Computed values

Q: What does DFT-PBEsol give for Na2LaNdO4 (sodium lanthanum neodymium oxide) (I-4m2, No. 119) (+3% strain applied along the [110] axis)?
A: The volume is 16 Å3/atom.

Q: What does SevenNet-0 (machine-learned potential) give for CoCu3 (Cmmm) (+3% uniaxial strain along [100])?
A: The E_strain is 3.337 meV atom⁻¹ and the σ_uniaxial (tensile > 0) is 2.825 GPa.

Q: What does DFT-r2SCAN give for Ag2LiScCl6 (silver lithium scandium chloride) (Fm-3m, No. 225) (under 6 GPa pressure)?
A: The directionally averaged hole effective mass (harmonic mean) is 1.160 m_e.

Task: estimate the MACE-MPA-0 (machine-learned potential) result for ordered Ga0.2Al0.8Sb (Imm2, No. 44).
Answer: ΔH_f -0.2 eV/atom

Q: What does GW (G0W0 from PBE) give for ordered Sn0.5Si0.5O2 (F-43m, No. 216)?
A: The theoretical energy band gap is 5.7 eV.

Task: estimate the SevenNet-l3i5 (machine-learned potential) result for Sb2B3N5 (R3m, No. 160) (-1% strain applied along the [0001] axis).
Answer: volume 10 Å3/atom

Task: estimate the PET-OMat-S+D3(BJ) (machine-learned potential) result for ordered InSb0.4As0.6 (C2, No. 5).
Answer: lowest Γ-point phonon frequency excluding acoustic modes (imaginary reported as negative) 49.13 cm⁻¹

Task: estimate the PBE+D3(BJ) result for HgBeS2 (mercury beryllium sulfide) (P4/mmm, No. 123).
Answer: theoretical energy band gap 0.0 eV

Task: estimate the RPBE result for Ti3Pb intermetallic (P6_3/mmc, No. 194) ((0001) in-plane biaxial strain of +3.6%).
Answer: volume 20 Å3/atom

Q: What does optB88-vdW give for BN (boron nitride) (P6_3/mmc, No. 194) ((0001) in-plane biaxial strain of +3.6%)?
A: The m_e* is 0.49 m_e.

Task: estimate the SevenNet-l3i5+D3(BJ) (machine-learned potential) result for Ba2Zr2Ti3O12 (barium zirconium titanium oxide) (R-3, No. 148).
Answer: K_0 118 GPa

Q: What does MACE-MPA-0 (machine-learned potential) give for NaFeF3 (sodium iron trifluoride) (Cmcm, No. 63) ((010) in-plane biaxial strain of +0.5%)?
A: The E_strain is 0.185 meV atom⁻¹ and the mean in-plane stress (negative in compression) is 0.461 GPa.

Q: What does DFT-r2SCAN give for CaAg intermetallic (Cmcm, No. 63)?
A: The density of states within about 0.2 eV of the Fermi energy is 0.563 states/eV per atom, the Fermi-surface average of v_F is 5.855 10⁵ m/s and the T_m is 921.2 K.
Experimentally, it has a melting point of 938 K (Congruent melting point).

Q: What does DFT-PBEsol give for Ti2NbPt intermetallic (Fm-3m, No. 225)?
A: The lowest Γ-point phonon frequency excluding acoustic modes (imaginary reported as negative) is 167.8 cm⁻¹.

Q: What does optB88-vdW give for MoReS4 (molybdenum rhenium sulfide) (P-3m1, No. 164) (remark: doubtful: it includes the strain energy of another functional's geometry)?
A: The ΔH_f is -0.8 eV/atom.

Q: What does DFT-PBEsol give for Sr2HfRuO6 (strontium hafnium ruthenium oxide) (I4/m, No. 87)?
A: The ΔH_f is -2.7 eV/atom.

Q: What does DFT-PBE give for an isolated sheet of MnBi2Te4 (manganese bismuth telluride)?
A: The maximum local spin moment is 4.207 μ_B.

Q: What does DFT-PBE give for rutile-type vanadium(II) fluoride?
A: The directionally averaged hole effective mass (harmonic mean) is 3.383 m_e and the maximum local spin moment is 2.699 μ_B.

Task: estimate the DFT-PBEsol result for Ta4Ti2N3 (tantalum titanium nitride) (C2/m, No. 12).
Answer: density of states within about 0.2 eV of the Fermi energy 0.314 states/eV per atom

Q: What does optB88-vdW give for ordered Cd0.75Zn0.25S (Cm, No. 8) (-1.2% strain applied along the [100] axis)?
A: The volume is 25 Å3/atom.

Q: What does DFT-r2SCAN give for Nb3V3As2 (niobium vanadium arsenide) (R32, No. 155) (remark: doubtful: it includes the strain energy of another functional's geometry)?
A: The ΔH_f is -0.4 eV/atom.

Q: What does DFT-r2SCAN give for CoPd2Pt intermetallic (P2/m, No. 10) (lattice parameters set to CoPd2Ni values)?
A: The theoretical energy band gap is 0.0 eV.

Task: estimate the PBE+D3(BJ) result for Mg4H2O5 (P-3m1, No. 164) (+0.5% strain applied along the [1-100] axis).
Answer: lattice parameter a 3.039 Å, c lattice constant 11.91 Å, ρ 3.133 g/cc, average nearest-neighbor distance 1.694 Å, shortest Mg nearest-neighbour distance 2.048 Å and longest Mg–X distance (X = first-shell neighbor) 2.140 Å

Q: What does r2SCAN+rVV10 give for GaB2Sb2P (Amm2, No. 38)?
A: The volume is 19 Å3/atom.